{"compound": "tetragonal Hf3C2", "space_group": "P4/mbm", "system": "on the lattice of Hf3B2", "method": "HSE", "density of states within about 0.2 eV of the Fermi level [states/eV per atom]": 0.566}
{"compound": "B1 yttrium monosulfide", "method": "GGA-PBEsol", "density of states within about 0.2 eV of the Fermi level [states/eV per atom]": 0.435, "mean Fermi velocity [10⁵ m/s]": 9.042}
{"compound": "tetragonal Cd3HgS3Se", "space_group": "P4/mmm", "method": "MS2", "density of states within about 0.2 eV of the Fermi level [states/eV per atom]": 0.119}
{"compound": "tetragonal Pt3Ge", "space_group": "I4/mcm", "system": "at 6 GPa", "method": "LDA", "remark": "doubtful: the average over energy may be far from the value at the Fermi level itself, and can even change the other way", "density of states within about 0.2 eV of the Fermi level [states/eV per atom]": 0.253}
{"compound": "Hf2ZrTiN4", "space_group": "Pmmm", "method": "MS1", "density of states within about 0.2 eV of the Fermi level [states/eV per atom]": 0.352}
{"compound": "monoclinic Sr2Ag2TiSe5", "space_group": "C2/m", "method": "optPBE-vdW", "density of states within about 0.2 eV of the Fermi level [states/eV per atom]": 0.111}
{"compound": "Ti2FeIr2CuGa2", "space_group": "P-4m2", "system": "-0.5% biaxial strain in the (001) plane", "method": "BEEF-vdW", "density of states within about 0.2 eV of the Fermi level [states/eV per atom]": 0.473, "spin polarisation near the Fermi level [%]": 19.65, "largest spin moment on one atom [μB]": 1.522, "energy relative to the unstrained cell [meV/atom]": 0.599, "mean in-plane stress, positive in tension [GPa]": -1.200}
{"compound": "ikunolite (Bi4S3)", "space_group": "R-3m", "method": "r2SCAN+rVV10", "density of states within about 0.2 eV of the Fermi level [states/eV per atom]": 0.151}
{"compound": "rhombohedral Ti2VMo2", "space_group": "R-3m", "system": "at 6 GPa", "method": "HSE", "density of states within about 0.2 eV of the Fermi level [states/eV per atom]": 0.943}
{"compound": "trigonal Ti2Ni4ZnAl", "space_group": "P-3m1", "system": "on the lattice of Hf2Ni4ZnAl", "method": "HSE", "density of states within about 0.2 eV of the Fermi level [states/eV per atom]": 0.626, "shear modulus (Hill average) [GPa]": 12.07, "Young's modulus (Hill average) [GPa]": 34.89, "elastic constant C11 [GPa]": 159.7, "elastic constant C12 [GPa]": 104.7, "elastic constant C13 [GPa]": 73.05}
{"compound": "orthorhombic Ag2Sn", "space_group": "Cmcm", "method": "r²SCAN", "density of states within about 0.2 eV of the Fermi level [states/eV per atom]": 0.266, "shear modulus (Hill average) [GPa]": 21.38, "Young's modulus (Hill average) [GPa]": 58.65, "Poisson's ratio (Hill average)": 0.372, "longitudinal speed of sound in a polycrystal [km/s]": 3.350, "transverse speed of sound in a polycrystal [km/s]": 1.514}
{"compound": "monoclinic HgPb2SnTe4", "space_group": "P2/m", "method": "MS-B86bl", "density of states within about 0.2 eV of the Fermi level [states/eV per atom]": 0.265}
{"compound": "tetragonal Hf4CrC2N3", "space_group": "I4mm", "method": "r²SCAN", "remark": "not the ground state", "density of states within about 0.2 eV of the Fermi level [states/eV per atom]": 0.227, "spin polarisation near the Fermi level [%]": 7.48, "largest spin moment on one atom [μB]": 2.645}
{"compound": "trigonal GaAlNSb", "space_group": "P3m1", "method": "GGA-PBEsol", "density of states within about 0.2 eV of the Fermi level [states/eV per atom]": 0.231}
{"compound": "cubic Co7Ni", "space_group": "Fm-3m", "method": "WC", "density of states within about 0.2 eV of the Fermi level [states/eV per atom]": 1.167, "spin polarisation near the Fermi level [%]": -75.60, "largest spin moment on one atom [μB]": 1.689}
{"compound": "L10 VRh", "system": "-1% uniaxial strain along [100]", "method": "TASK", "density of states within about 0.2 eV of the Fermi level [states/eV per atom]": 0.991, "mean Fermi velocity [10⁵ m/s]": 4.813}
{"compound": "orthorhombic LaRuC2", "space_group": "Cmcm", "system": "+3% shear strain between [001] and [100]", "method": "BEEF-vdW", "density of states within about 0.2 eV of the Fermi level [states/eV per atom]": 0.545, "energy relative to the unstrained cell [meV/atom]": 4.142, "shear stress [GPa]": 3.067}
{"compound": "monoclinic IrPt2Al4", "space_group": "C2/m", "method": "r²SCAN", "density of states within about 0.2 eV of the Fermi level [states/eV per atom]": 0.314}
{"compound": "In2Zr2Se3S3", "space_group": "Pm", "method": "r2SCAN+SOC", "density of states within about 0.2 eV of the Fermi level [states/eV per atom]": 0.505}
{"compound": "FeGe2", "space_group": "I4/mcm", "method": "PBEsol+SOC", "density of states within about 0.2 eV of the Fermi level [states/eV per atom]": 0.500, "largest spin moment on one atom [μB]": 1.337, "largest orbital moment on one atom, in size [μB]": 0.022, "lab value": "ordered moment 1.2 μB (tetragonal Al2Cu type, for Fe)"}
{"compound": "cubic BaSbO3", "space_group": "Pm-3m", "system": "at 2 GPa", "method": "WC", "density of states within about 0.2 eV of the Fermi level [states/eV per atom]": 0.145}
{"compound": "tetragonal BaRh2Ge2", "space_group": "I4/mmm", "method": "rev-vdW-DF2", "density of states within about 0.2 eV of the Fermi level [states/eV per atom]": 0.274}
{"compound": "orthorhombic FePdPtAu5", "space_group": "Pmm2", "method": "optB88-vdW", "remark": "not the ground state", "density of states within about 0.2 eV of the Fermi level [states/eV per atom]": 0.817, "spin polarisation near the Fermi level [%]": -56.29, "largest spin moment on one atom [μB]": 3.037}
{"compound": "tetragonal MoIr3Pt4", "space_group": "I4/mmm", "system": "on the lattice of MoCo3Pt4", "method": "vdW-DF", "density of states within about 0.2 eV of the Fermi level [states/eV per atom]": 1.095}